Computed values

Compound & Space group & Case & Method & Remark & Result & expt. \\
\hline
L12 AuCu3(111) slab & - & 8.6 Å slab & PBE & - & work function 4.89 eV & - \\
AlH3(11-20) slab & #167 & 11.2 Å slab & PBE0@PBE & - & calculated energy band gap 3.48 eV & bulk AlH3 (R-3c): optical gap 3.72 eV (powder, UV-vis diffuse reflectance absorption edge) \\
LaCu2Ni3 & #191 & - & SCAN & doubtful: it includes the strain energy of another functional's geometry & heat of formation -0.23 eV per atom & formation enthalpy -128.3 kJ/mol, or -0.2216 eV/atom (298 K) \\
SnPtS4 & C2/m & sheet, 1 layer & LDA & - & average electron effective mass 0.48 mₑ & - \\
CuMgS2 & C2/m & (100) surface, 13.3 Å film & RPBE & doubtful: it includes the strain energy of another functional's geometry & surface energy 0.35 J/m2 & - \\
ZrPtS2Te2 & #6 & 2D slab, 1-layer-thick film & rev-vdW-DF2 & - & density of states within about 0.2 eV of the Fermi energy 0.331 states/eV per atom & - \\
TiAuAg2(110) slab & #123 & 7.1 Å slab & PBEsol & - & density of states within about 0.2 eV of the Fermi energy 0.852 states/eV per atom; spin polarization near EF 43.87 %; maximum site-projected spin moment 0.954 Bohr magnetons & - \\
Ge2SeTe & #8 & - & PET-OMat-S (machine-learned potential) & - & softest optical mode frequency at q = 0 (negative if unstable) 70.43 cm⁻¹ & - \\